| Formula | Space group | System | Theory | Remark | Result | experiment |
|---|---|---|---|---|---|---|
| IrNiCuAl | F-43m | - | WC | - | formation energy -0.37 eV per atom | - |
| KNa2Sc3Se6 | Cm | - | r²SCAN | - | static ε_r 15.5 | - |
| AlBAsSb | Pmm2 | +4.5% uniaxial strain along [001], other dimensions held | HSE | - | density of states within about 0.2 eV of the Fermi energy 0.025 states/eV per atom | - |
| BaCuSn | P4/nmm | - | PET-OMat-S (machine-learned potential) | - | formation energy -0.37 eV per atom | - |
| Li3AuCl4 | R3m | - | r²SCAN | - | formation energy -1.53 eV per atom | - |
| Pb2Sn2SSe3 | Pmm2 | +1.5% uniaxial strain along [010] | GGA-PBEsol | - | total energy per atom referenced to zero strain 2.483 meV/atom; longitudinal stress in uniaxial tension (+) or compression (−) 1.933 GPa | - |
| VFe3 | I4/mmm | - | r²SCAN | doubtful; without LO-TO splitting | maximum zone-center phonon frequency (no LO-TO splitting) 324 1/cm | - |
| In5P4Sb | Cm | - | optB86b-vdW | - | calculated band gap E_g 0.00 eV | - |
| Ga2Al3N5 | I4/mmm | - | HSE | - | calculated band gap E_g 3.39 eV | Ga2Al3N5 (alloy, P63mc): band gap 5.0 eV (film, 10 K, band-edge photoluminescence peak) |
| Sn3S4Se2 | C2/m | -4.5% uniaxial strain along [010] | PET-MAD-S 1.6+D3(BJ) (machine-learned potential) | - | softest optical mode frequency at q = 0 (negative if unstable) 55.21 1/cm | - |
| Ni3C (nickel carbide) | R-3c | +1% biaxial strain in the (10-10) plane | PET-OMAD-S (machine-learned potential) | without LO-TO splitting | maximum zone-center phonon frequency (no LO-TO splitting) 704 1/cm | - |
| Zn4SSe2Te | Pmm2 | - | GGA-PBEsol | - | formation energy -0.61 eV per atom | - |
| MgZn2S2Te | Imm2 | - | r²SCAN | - | volume per atom 23.5 Å^3/atom | - |
| chalcopyrite magnesium silicon nitride | - | +2% biaxial strain in the (001) plane | PBEsol on HSE06 bands+SOC | - | one-third of the trace of the electron mobility tensor at 300 K 227.1 cm² V⁻¹ s⁻¹; directionally averaged electron mobility in the plane of the applied strain at T = 300 K 232.2 cm² V⁻¹ s⁻¹; electron mobility μ_e normal to the strain plane at 300 K 217.0 cm² V⁻¹ s⁻¹ | - |
| Li2ZnSnS2Se2 | C2 | - | MACE-MPA-0 (machine-learned potential) | - | θ_D from elastic constants 258.1 K | - |
| LaIr2SiAs | I4mm | - | PET-OMAD-S (machine-learned potential) | - | formation energy -0.91 eV per atom | - |
| Ti2PdPtGe2 | P-4m2 | - | r²SCAN | - | ρ_calc 8.628 g/cm³; average nearest-neighbor distance ⟨d_NN⟩ 2.564 Å; avg. distance from Pt to its 8 NNs 2.574 Å; avg. distance from Pd to its 8 NNs 2.564 Å | - |
| brownmillerite Sr2In2O5 | Ima2 | +1.6% uniaxial strain along [100] | r²SCAN | - | volume per atom 15.7 Å^3/atom | unstrained Sr2In2O5 (Ima2): volume 15.46 Å³/atom (diffraction) |
| Zr6Sn2O | Fm-3m | on the lattice of Ti6Sn2O | GGA-PBEsol | - | density of states within about 0.2 eV of the Fermi energy 0.996 states/eV per atom | - |
| RbBr2 | I4/mmm | - | B1WC | - | calculated band gap E_g 3.24 eV | - |
| zinc-blende GaAs | F-43m | - | bond-order (force field) | - | volume per atom 22.7 Å^3/atom | volume 22.59 Å³/atom (diffraction) |
| ScZrRuCo | P4mm | -1.2% biaxial strain in the (100) plane | optPBE-vdW | - | density of states within about 0.2 eV of the Fermi energy 0.438 states/eV per atom; total energy per atom referenced to zero strain 5.008 meV/atom; average in-plane stress (tensile positive) -3.806 GPa | - |
| SnSiC | Imm2 | on the lattice of GeSiC | rMS-RPBEl | - | density of states within about 0.2 eV of the Fermi energy 0.163 states/eV per atom | - |
| La2Al2Se3S | Pm | - | r²SCAN | - | mean nearest-neighbor distance d_NN(Se) 2.539 Å; mean nearest-neighbor distance d_NN(S) 2.625 Å | - |
| ZnO | R3m | +3% uniaxial strain along [0001] | Tersoff (force field) | - | volume per atom 11.9 Å^3/atom | unstrained ZnO (P63mc): volume 11.90 Å³/atom (293 K, diffraction) |
| alpha-platinum(IV) oxide | P6_3mc | - | evGW@r2SCAN | - | calculated smallest valence-to-conduction band gap at the same k-point 3.760 eV | - |
| HgAlSe | P-6m2 | - | TPSS | doubtful: it includes the strain energy of another functional's geometry | formation energy -0.39 eV per atom | - |
| HfMnPt2 | I4/mmm | - | DFT-LDA | - | density of states within about 0.2 eV of the Fermi energy 0.712 states/eV per atom; Fermi velocity averaged over the Fermi surface 4.024 10⁵ m/s; spin polarization P close to the Fermi level -51.05 %; largest atomic spin magnetic moment 3.291 Bohr magnetons | - |
| Sc3Hf2AlRh6 | Immm | -1.2% biaxial strain in the (010) plane | GGA-PBEsol | - | softest optical mode frequency at q = 0 (negative if unstable) 89.86 1/cm | - |
| FeCo2PdN | P4/mmm | +1.12% shear strain between [110] and [001] | GGA-PBEsol | - | magnetization M 1.19 μB per atom | - |
| Ba2ZnAu | P3m1 | - | MACE-MPA-0 (machine-learned potential) | - | formation energy -0.34 eV per atom | - |
| CoAlCu | I4mm | - | r²SCAN | - | volume per atom 11.6 Å^3/atom | - |